Calculated properties

At the HSE06+D3 level, BiNO2F6 in Cmmm (at 6 GPa) shows a cell parameter along the b axis of 6.441 Å, a c-axis length of 5.580 Å, a density of 5.070 g/cm3, an average nearest-neighbour interatomic distance of 1.720 Å, a shortest Bi–X distance (X in the first shell) of 1.965 Å and a longest Bi–neighbour distance in the first coordination sphere of 1.987 Å. According to HSE06 hybrid DFT, SnCu2SiO6 in Pmm2 (remark: not the ground state; doubtful: two programs disagree under PBEsol) has a cell parameter along the b axis of 8.794 Å. At the HSE06 hybrid DFT level, monoclinic wolframite-type CuWO4 in P2/c (+3% biaxial strain in the (010) plane) (remark: not the ground state; doubtful: two programs disagree under PBEsol) shows a cell parameter along the b axis of 5.383 Å, a c-axis length of 5.239 Å, a density of 7.563 g/cm3, an average nearest-neighbour interatomic distance of 1.859 Å, a shortest W–X distance (X in the first shell) of 1.764 Å and a longest W–neighbour distance in the first coordination sphere of 2.121 Å. In experiments on unstrained CuWO4 (P-1), the density is 7.5 g/cm³ (298 K). According to r2SCAN meta-GGA, KAsF4 in C2 (-0.75% biaxial strain in the (001) plane) has a cell parameter along the b axis of 4.508 Å, a c-axis length of 6.120 Å, a density of 3.112 g/cm3, an average nearest-neighbour interatomic distance of 1.981 Å, a longest As–neighbour distance in the first coordination sphere of 1.934 Å and a lattice strain Δd/d0 of the (001) planes of 0.746 %. According to HSE06+D3, tetrafluoroethylene in P21/c (remark: doubtful: two programs disagree under rVV10) has a cell parameter along the b axis of 6.196 Å. According to r2SCAN meta-GGA, Li2SiS3 in Cc (remark: doubtful: two programs disagree under PBEsol) has a cell parameter along the b axis of 11.89 Å. According to r2SCAN meta-GGA, tellurium dioxide in Fdd2 has a cell parameter along the b axis of 10.39 Å, a c-axis length of 4.496 Å, a density of 5.530 g/cm3 and an average nearest-neighbour interatomic distance of 1.885 Å. As measured, TeO2 (paratellurite, P41212) has a density of 5.99 g/cm³ (298 K). According to r2SCAN meta-GGA, V2O5 in P-1 (at 3 GPa) has a cell parameter along the b axis of 6.027 Å, a c-axis length of 7.063 Å, a density of 3.599 g/cm3, an average nearest-neighbour interatomic distance of 1.685 Å, a shortest O–X distance (X in the first shell) of 1.579 Å and a longest O–neighbour distance in the first coordination sphere of 2.019 Å. When V2O5 (orthorhombic, Pmmn) at ambient pressure is measured, the density is 3.35 g/cm³ (theoretical density). According to r2SCAN meta-GGA, calcium metavanadate in C2/m (-4.5% biaxial strain in the (001) plane) has a cell parameter along the b axis of 3.472 Å, a c-axis length of 7.417 Å, a density of 3.238 g/cm3, an average nearest-neighbour interatomic distance of 1.763 Å, a shortest O–X distance (X in the first shell) of 1.617 Å and a longest O–neighbour distance in the first coordination sphere of 2.054 Å. Experiment gives CaV2O6 (C2/m) a = 10.049, b = 3.671, c = 7.033 Å (powder XRD, on the paper's own axes). At the r2SCAN+D3(BJ) level, AgNCO in Cmcm shows a cell parameter along the b axis of 10.94 Å, a c-axis length of 5.831 Å, a density of 4.242 g/cm3 and an average nearest-neighbour interatomic distance of 1.433 Å. In experiments on it, a = 3.88, b = 10.752, c = 5.804 Å (crystal structure redetermination, on the paper's own axes) and the density is 4.107 g/cm³ (orthorhombic, single crystal, X-ray density, X-ray diffraction). At the DFT (PBEsol) level, InHBr in C2/m shows a cell parameter along the b axis of 4.372 Å, a c-axis length of 4.634 Å, a density of 3.766 g/cm3, an average nearest-neighbour interatomic distance of 2.235 Å and an interaxial angle β in the conventional cell of 105.2 °. At the HSE06+D3 level, oxygen in Cmme (remark: doubtful: two programs disagree under rVV10) shows a cell parameter along the b axis of 7.989 Å, a c-axis length of 4.251 Å and an average nearest-neighbour interatomic distance of 1.207 Å. According to rVV10, tungsten dioxide in C2/c (remark: doubtful) has a cell parameter along the b axis of 5.737 Å. According to HSE06 hybrid DFT, GaAgCl3Br in P1 (+2% uniaxial strain along [100]) (remark: doubtful: two programs disagree under PBEsol) has a cell parameter along the b axis of 6.292 Å. According to DFT (PBEsol), ordered Mg0.5Hg0.5Se in C2/m has a cell parameter along the b axis of 3.925 Å, a c-axis length of 6.705 Å, a density of 6.586 g/cm3, an average nearest-neighbour interatomic distance of 2.533 Å and an interaxial angle β in the conventional cell of 95.44 °. At the DFT (PBEsol) level, In2Te in C2/m shows a cell parameter along the b axis of 4.367 Å, a c-axis length of 6.502 Å, a density of 6.707 g/cm3, an average nearest-neighbour interatomic distance of 3.057 Å and an interaxial angle β in the conventional cell of 108.2 °. As measured, In2Te (phase not stated) has a density of 6.47 g/cm³.